Computed values

- bismuth niobate (P-1, no. 2): hybrid DFT (HSE06) theoretical direct band gap 3.85 eV, theoretical E_g (with SOC) 3.68 eV; vs lab value: band gap = 3.36 eV (powder, diffuse reflectance)
- Cs2Pd3Se4 (Fmmm, no. 69): HSEsol theoretical direct band gap 2.15 eV, mass density 5.83 g/cc, energy above the lowest-energy combination of other phases -102 meV/atom
- LaO6Sc2Y (Pmc21, no. 26): hybrid DFT (HSE06) theoretical direct band gap 6.05 eV
- Cl4OV2 (P-1, no. 2): HSE06+D3 theoretical direct band gap 2.49 eV, mass density 3.10 g/cc